PBE+D3(BJ) predicts that TaMoN2I2 (space group P-6m2) has a unit-cell parameter a of 3.215 Å, a lattice parameter c of 11.36 Å, a volumetric mass density of 9.120 g/cc and an average nearest-neighbour interatomic distance of 2.466 Å.
DFT (LDA) predicts that MgZnBiI (space group P3m1) has a cell volume per atom of 33.4 A^3/atom.
TPSS gives Ag6BiSbSe6 (space group R3, No. 146) a direction-averaged hole mass mh (harmonic mean) of 0.481 m₀.
SevenNet-0 (machine-learned potential) predicts that CuAlCr4S8 (space group F-43m, No. 216) (at p = 3 GPa) has a cell volume per atom of 17.1 A^3/atom.
DFT-PBE gives Ge3SSeTe (space group Cm, No. 8) ([010], [001] shear strain component = +4.5%) (remark: doubtful) a direction-averaged hole mass mh (harmonic mean) of 0.161 m₀.
PBE+U gives LiPbVF6 (space group P-31c, No. 163) a largest on-site spin moment of 1.890 μB.
DFT-PBEsol predicts that beta-Li3VO4 (+1.5% isotropic strain within the (001) plane) (remark: without LO-TO splitting) has a highest Γ-point phonon frequency of 838 cm^-1. In experiments on unstrained Li3VO4 (Pmn21), the highest zone-centre phonon is 884 cm⁻¹ (powder, infrared absorption).
DFT-r2SCAN predicts that a 2D sheet of GaTe (uniaxial ΔL/L0 = +1.5% along the in-plane direction orthogonal to a shortest lattice vector) has an electron affinity χ of 3.77 eV.
DFT-PBEsol gives NbHf2C2N (space group P3m1, No. 156) a computed electronic band gap of 0.00 eV.
PET-OMAD-S (machine-learned potential) gives RhSi (space group P21/c) (-2.4% uniaxial strain along [001]) an energy difference ΔE with respect to the unstrained lattice of 4.726 meV atom⁻¹ and a uniaxial stress σ (positive in tension) of -4.957 GPa.
DFT-PBE predicts that YSc2AlN4 (space group I4/mmm) has a formation energy per atom of -1.53 eV atom⁻¹.
DFT-PBEsol gives Ba2CaWS6 (space group I4/m, No. 87) (-1% isotropic strain within the (001) plane) a computed electronic band gap of 0.25 eV.
PBE+D3(BJ) predicts that CdCl2 (space group R-3m, No. 166) (+1.5% isotropic strain within the (0001) plane) has a frequency of the lowest Γ-point optical mode (negative values denote imaginary frequencies) of 125.8 cm^-1, a direction-averaged optical dielectric constant of 3.465, an orientationally averaged refractive index in the long-wavelength limit of 1.861 and a birefringence Δn (ne − no) of -0.175. As measured, unstrained CdCl2 (R-3m) has a refractive index of 1.714 (at 589 nm, least principal value).
LAK predicts that ScInAl2N4 (space group P2/m, No. 10) (remark: doubtful) has a direction-averaged hole mass mh (harmonic mean) of 0.584 m₀.
rev-vdW-DF2 predicts that CaGeCl4 (space group P4/nmm, No. 129) has a volumetric mass density of 2.936 g/cc, an average nearest-neighbour interatomic distance of 2.636 Å, a unit-cell parameter a of 5.109 Å, a lattice parameter c of 11.03 Å and a mean distance d_avg of the 13 nearest atoms from the Ca site of 3.343 Å.
HSE06@PBE predicts that Zn6S5Se (space group P3m1, No. 156) has a computed Eg^dir of 2.722 eV.